Computed values

1. Cr3MnSe4 in P2/m, #10, +3.6% uniaxial strain along [100]: PET-OMat-S (machine-learned potential) volume 19.5 Å³ per atom
2. AuInMn3O8 in Cm, #8: DFT (PBEsol) volume 11.0 Å³ per atom
3. T′-Nd2CuO4 in I4/mmm, #139: DFT (PBE) volume 13.4 Å³ per atom; vs lab value: volume 13.53 Å³/atom (diffraction)
4. CdMnS2 in C2/m: PET-OMat-S (machine-learned potential) volume 19.3 Å³ per atom
5. WMoSeTe3 in P3m1, #156: rev-vdW-DF2 volume 24.1 Å³ per atom
6. La2ScTiO6 in P4/mmm, #123: MACE-MPA-0 (machine-learned potential) volume 12.8 Å³ per atom
7. Ag3SCl in R3: r2SCAN meta-GGA volume 21.6 Å³ per atom
8. LaTiO3 in P3m1, #156: DFT (PBE) volume 13.5 Å³ per atom; vs lab value: LaTiO3 (Pm-3m): volume 12.05 Å³/atom (diffraction)